Calculated properties

vdW-DF2 gives Al2NP (P3m1) (+1% biaxial strain in the (0001) plane) an energy relative to the unstrained structure of 2.004 meV atom⁻¹ and an avg. in-plane stress (+ = tension) of 2.051 GPa.
r2SCAN+D3(BJ) predicts that monoclinic Cl (P2₁/c) (4.5 GPa) has a d_max from Cl to its first coordination shell of 2.019 Å and a ΔV/V of -20.87 %.
PBEsol predicts that tetragonal Co₂MnAl (P4/mmm) has a longitudinal wave speed cL in a polycrystal of 7.035 km s⁻¹, a transverse sound velocity vt of the polycrystalline aggregate of 3.971 km s⁻¹ and an elastic Debye temperature θD of 588.9 K.
PBEsol predicts that monoclinic GeO₂ (C2/c) has a V/N of 13.2 Å³ per atom. Experiment gives GeO2 (P42/mnm) a volume of 9.26 Å³/atom (diffraction).
PBEsol predicts that tetragonal CuPO₄ (I4̄) has a calculated band-gap energy of 0.20 eV.
SevenNet-l3i5 (machine-learned potential) predicts that tetragonal Zr₆CO₅ (P4/mmm) has a Voigt–Reuss–Hill shear modulus of 76.25 GPa, a Young's modulus (Voigt–Reuss–Hill average) of 205.3 GPa, a C11 of 351.2 GPa, a C12 of 238.6 GPa, a C13 of 141.2 GPa and a C33 of 297.4 GPa.
PET-MAD-S 1.6 (machine-learned potential) predicts that monoclinic Al₄NP₂As (Pm) has a Voigt–Reuss–Hill shear modulus of 54.12 GPa, a Young's modulus (Voigt–Reuss–Hill average) of 136.1 GPa, a Voigt-Reuss-Hill Poisson ratio ν_VRH of 0.257, a theoretical Vickers hardness (Hv, empirical model) of 8.172 GPa, a longitudinal wave speed cL in a polycrystal of 7.463 km s⁻¹ and a transverse sound velocity vt of the polycrystalline aggregate of 4.266 km s⁻¹.
SevenNet-l3i5 (machine-learned potential) predicts that tetragonal ZrCo₂BSi (I4mm) (remark: without LO-TO splitting) has a highest phonon wavenumber at q = 0 (without LO–TO splitting) of 506 cm⁻¹.
r²SCAN gives monoclinic ordered CuZn₀.₅Cd₀.₅VO₄ (C2/m) (under biaxial strain of +4.5% in the (001) plane) a d_max from Zn to its first coordination shell of 2.169 Å and a strain component in the direction normal to (001) of -4.129 %.
rMS-RPBEl predicts that monoclinic CsAgH₄N₂ (Pm) has a hole effective mass (harmonic mean over directions) of 2.958 m0.
PBEsol predicts that tetragonal Rh₂PdSi₂ (P4/mbm) (remark: without LO-TO splitting) has a highest phonon wavenumber at q = 0 (without LO–TO splitting) of 460 cm⁻¹.
LDA gives cubic Ti₃GaC (Pm3̄m) an electronic density of states near the Fermi level (within about 0.2 eV) of 0.627 states/eV per atom.
HSE06 gives orthorhombic ScNbB₂ (Amm2) a calculated band-gap energy of 0.00 eV.
PET-MAD-S 1.6 (machine-learned potential) gives orthorhombic K₂AuAs (Cmcm) a ΔEf of -0.63 eV atom⁻¹.
PBEsol predicts that orthorhombic ZnSiP₂ (Pna2₁) (remark: without LO-TO splitting) has a highest phonon wavenumber at q = 0 (without LO–TO splitting) of 496 cm⁻¹. In the lab, ZnSiP2 (I-42d) shows a highest zone-centre phonon of 494 cm⁻¹ (optical phonon spectroscopy).
HSE06 predicts that B3 LiCl has a calculated Eg^dir of 7.380 eV. Experimentally, LiCl (Fm-3m) has a band gap of 9.5 eV (approximate, exciton absorption not clearly separated, optical absorption).